Simulation summary

HSE12s predicts that rhombohedral H6O2ICl [R3m, no. 160] (-1% biaxial strain in the (0001) plane) has a calculated direct gap Eg,dir of 5.641 eV.
PBE0 gives orthorhombic Rb2Li2CaZnSe4 [C222, no. 21] (+3.38% shear strain between [010] and [001]) a calculated direct gap Eg,dir of 3.991 eV.
N12 gives GeAsSe [Pnna] (+2.25% uniaxial strain along [010], other dimensions held) a calculated direct gap Eg,dir of 1.518 eV.
SG4 gives trigonal CaBiAsO6 [P312, no. 149] (-1% biaxial strain in the (11-20) plane) a calculated direct gap Eg,dir of 1.998 eV.
r²SCANh predicts that Sr3GaPO3 [P63/mmc] has a calculated direct gap Eg,dir of 1.701 eV.
DD-PBE0 gives tetragonal AlGaS5 [I-4, no. 82] a calculated direct gap Eg,dir of 2.916 eV.
RS-DDH predicts that trigonal AlB7N8 [P3m1, no. 156] (-0.5% biaxial strain in the (0001) plane) has a calculated direct gap Eg,dir of 6.388 eV.
DFT (LDA) predicts that trigonal Ba2SeH2 [P-3m1, no. 164] (at 8 GPa) has a calculated direct gap Eg,dir of 1.398 eV.
r²SCAN0 predicts that Na2AsPS4 [P1] (+2% uniaxial strain along [001]) has a calculated direct gap Eg,dir of 3.201 eV.
DSH gives KCdIrH6 [F-43m] a calculated direct gap Eg,dir of 5.366 eV.
hybrid DFT (HSE06) gives cubic boron nitride (-1.2% uniaxial strain along [001]) a calculated direct gap Eg,dir of 10.46 eV. In experiments on BN (hexagonal (layered), P63/mmc), the smallest direct gap is 6.42 eV (film, 300 K, photocurrent excitation spectroscopy).
hybrid DFT (HSE06) predicts that rhombohedral LiInSe2 (lithium indium selenide) [R-3m, no. 166] has a calculated direct gap Eg,dir of 1.892 eV. Experimentally, LiInSe2 (Pna21) has a band gap of 2.86 eV.